{"compound": "GeSi7", "space_group": "P-4m2, No. 115", "system": "neutral germanium interstitial, 64-atom cell", "method": "hybrid DFT (HSE06)", "calculated widest gap near the Fermi level [eV]": 1.021, "calculated gap between filled and empty levels [eV]": 0.000}
{"compound": "GeS2", "space_group": "P42/nmc", "system": "Sc substituting for Ge, 1 in 8", "method": "HISS", "calculated widest gap near the Fermi level [eV]": 2.009, "calculated gap between filled and empty levels [eV]": 0.000, "largest spin moment on one atom [μB]": 0.216, "expt.": "undoped GeS2 (phase not stated): band gap 3.4 eV"}
{"compound": "F10HPPb2", "space_group": "P-1, No. 2", "method": "DD-RSH-CAM", "calculated widest gap near the Fermi level [eV]": 9.266, "calculated gap between filled and empty levels [eV]": 9.266}
{"compound": "CuPbAsO4", "space_group": "P-1", "system": "neutral O vacancy (site 1 of 4), 28-atom cell", "method": "GW (G0W0@r2SCAN)", "calculated widest gap near the Fermi level [eV]": 3.103, "calculated gap between filled and empty levels [eV]": 3.103}
{"compound": "Cd3Hg3S5Te", "space_group": "Cm, No. 8", "system": "substitutional lithium on the mercury site (next to 4 S), 1 in 9", "method": "hybrid DFT (HSE06)", "calculated widest gap near the Fermi level [eV]": 1.269, "calculated gap between filled and empty levels [eV]": 0.000}
{"compound": "sodium metathioborate", "space_group": "R-3c, No. 167", "system": "substitutional oxygen on the sulfur site (2-fold site), 1 in 24", "method": "r2SCAN0", "calculated widest gap near the Fermi level [eV]": 4.627, "calculated gap between filled and empty levels [eV]": 4.627}
{"compound": "S5SeTe2Zn8", "space_group": "P3m1, No. 156", "system": "neutral sulfur vacancy (site 5 of 5), 64-atom cell", "method": "hybrid DFT (HSE06)", "calculated widest gap near the Fermi level [eV]": 0.771, "calculated gap between filled and empty levels [eV]": 0.771}
{"compound": "In5NP4", "space_group": "I-4", "system": "neutral In-on-P antisite, 30-atom cell", "method": "HSE12s", "calculated widest gap near the Fermi level [eV]": 0.354, "calculated gap between filled and empty levels [eV]": 0.258}
{"compound": "scandium dioxide", "space_group": "C2/m, No. 12", "method": "GW (G0W0@r2SCAN)", "calculated widest gap near the Fermi level [eV]": 5.631, "calculated gap between filled and empty levels [eV]": 5.631}
{"compound": "ScAlN2", "space_group": "R3m", "method": "DD-r2SCANH", "calculated widest gap near the Fermi level [eV]": 4.479, "calculated gap between filled and empty levels [eV]": 4.479}
{"compound": "AsSbSnZn", "space_group": "Cc, No. 9", "method": "revM11", "calculated widest gap near the Fermi level [eV]": 4.076, "calculated gap between filled and empty levels [eV]": 4.076}
{"compound": "Cs2AgFeCl6", "space_group": "Fm-3m", "method": "hybrid DFT (HSE06)", "remark": "not the ground state", "calculated widest gap near the Fermi level [eV]": 1.888, "calculated gap between filled and empty levels [eV]": 1.888, "largest spin moment on one atom [μB]": 4.173, "expt.": "band gap 1.6 eV (cubic double perovskite, UV-Vis diffuse reflectance), ordered moment 3.5 μB (for Fe, 1.5 K, neutron powder diffraction)"}
{"compound": "cubic magnesium peroxide", "method": "r2SCAN0", "calculated widest gap near the Fermi level [eV]": 7.570, "calculated gap between filled and empty levels [eV]": 7.570, "expt.": "MgO2 (Pa-3): optical gap 4.41 eV (nanostructure, UV-Vis absorption)"}
{"compound": "Br6K2RbSb", "space_group": "R3, No. 146", "method": "HISS", "calculated widest gap near the Fermi level [eV]": 4.192, "calculated gap between filled and empty levels [eV]": 4.192}
{"compound": "Hg2S3Se3Zn4", "space_group": "P3m1, No. 156", "method": "BEEF-vdW", "calculated widest gap near the Fermi level [eV]": 0.470, "calculated gap between filled and empty levels [eV]": 0.470}
{"compound": "CCuNS", "space_group": "P63mc, No. 186", "system": "substitutional rhodium on the copper site, 12.5% Rh", "method": "DFT (PBEsol)", "remark": "doubtful: a missing or small moment may come from starting with too little spin, or none", "calculated widest gap near the Fermi level [eV]": 1.335, "calculated gap between filled and empty levels [eV]": 0.000, "expt.": "undoped CCuNS (P63mc): band gap 3.6 eV"}
{"compound": "Al4GaInP6", "space_group": "P3m1, No. 156", "system": "substitutional germanium on the indium site, 1 in 4", "method": "hybrid DFT (HSE06)", "calculated widest gap near the Fermi level [eV]": 1.828, "calculated gap between filled and empty levels [eV]": 0.000}
{"compound": "ferroelectric lithium tantalate", "space_group": "R3c, No. 161", "system": "substitutional selenium on the lithium site, 1 in 8", "method": "r2SCAN+D3(BJ)", "calculated widest gap near the Fermi level [eV]": 1.341, "calculated gap between filled and empty levels [eV]": 0.000, "expt.": "undoped LiTaO3 (R3c): band gap 4.7 eV"}
{"compound": "F5O3V4", "space_group": "Imm2, No. 44", "method": "HISS", "remark": "doubtful: the cells may be in different spin or electronic states, so their differences needn't come from the stated change", "calculated widest gap near the Fermi level [eV]": 1.763, "calculated gap between filled and empty levels [eV]": 1.763, "largest spin moment on one atom [μB]": 1.998}
{"compound": "O1-NiO2", "space_group": "P-3m1", "system": "Zn substituting for Ni, 16.7% Zn", "method": "evGW0@r2SCAN", "calculated widest gap near the Fermi level [eV]": 1.155, "calculated gap between filled and empty levels [eV]": 0.763}
{"compound": "O9Pb3TiZr2", "space_group": "Amm2, No. 38", "system": "neutral lead vacancy (site 2 of 2), 30-atom cell", "method": "optB88-vdW", "calculated widest gap near the Fermi level [eV]": 2.973, "calculated gap between filled and empty levels [eV]": 0.000}
{"compound": "B2NP", "space_group": "R3m, No. 160", "system": "neutral boron vacancy (site 1 of 4), 32-atom cell", "method": "DFT (r2SCAN)", "calculated widest gap near the Fermi level [eV]": 0.400, "calculated gap between filled and empty levels [eV]": 0.000}
{"compound": "Al2NbO8Ta", "space_group": "Cm, No. 8", "system": "substitutional phosphorus on the oxygen site (site 6 of 8), 4.17% P", "method": "DFT (r2SCAN)", "calculated widest gap near the Fermi level [eV]": 1.571, "calculated gap between filled and empty levels [eV]": 1.395}
{"compound": "CdMgSSe", "space_group": "Pmc21, No. 26", "method": "TASK", "calculated widest gap near the Fermi level [eV]": 3.526, "calculated gap between filled and empty levels [eV]": 3.526}
{"compound": "S10Sn3Ti2", "space_group": "P-3m1, No. 164", "method": "HSE06+D3(BJ)", "calculated widest gap near the Fermi level [eV]": 1.124, "calculated gap between filled and empty levels [eV]": 1.124}
{"compound": "rock-salt lead selenide", "space_group": "Fm-3m, No. 225", "system": "substitutional hafnium on the lead site, 12.5% Hf", "method": "hybrid DFT (HSE06)", "calculated widest gap near the Fermi level [eV]": 0.877, "calculated gap between filled and empty levels [eV]": 0.000, "expt.": "undoped PbSe (Fm-3m): band gap 0.27 eV (approximate)"}
{"compound": "Ca5As4P4", "space_group": "C2/m", "method": "DFT (LDA)", "calculated widest gap near the Fermi level [eV]": 0.872, "calculated gap between filled and empty levels [eV]": 0.872}
{"compound": "BrH2ISr2", "space_group": "P4mm, No. 99", "method": "RS-DDH", "calculated widest gap near the Fermi level [eV]": 5.361, "calculated gap between filled and empty levels [eV]": 5.361}
{"compound": "HfMgN2", "space_group": "R-3m, No. 166", "system": "substitutional silicon on the nitrogen site, 1 in 14", "method": "mBJ", "remark": "doubtful", "calculated widest gap near the Fermi level [eV]": 0.387}
{"compound": "CrF5Rb2", "space_group": "P4/mmm, No. 123", "system": "substitutional sulfur on the fluorine site (2-fold site), 1 in 20", "method": "HSEsol", "calculated widest gap near the Fermi level [eV]": 2.457, "calculated gap between filled and empty levels [eV]": 1.823, "net spin moment of the cell [μB]": 1, "largest spin moment on one atom [μB]": 2.525}
{"compound": "AlGa2P3", "space_group": "Cm, No. 8", "method": "hybrid DFT (HSE06)", "calculated widest gap near the Fermi level [eV]": 2.268, "calculated gap between filled and empty levels [eV]": 2.268}
{"compound": "Cu2I4Zn", "space_group": "I-42m, No. 121", "system": "neutral copper interstitial, 35-atom cell", "method": "r2SCAN+D3(BJ)-ATM", "calculated widest gap near the Fermi level [eV]": 1.516, "calculated gap between filled and empty levels [eV]": 0.000, "expt.": "Cu2I4Zn (I-42m): band gap 3.1 eV (film, optical absorption)"}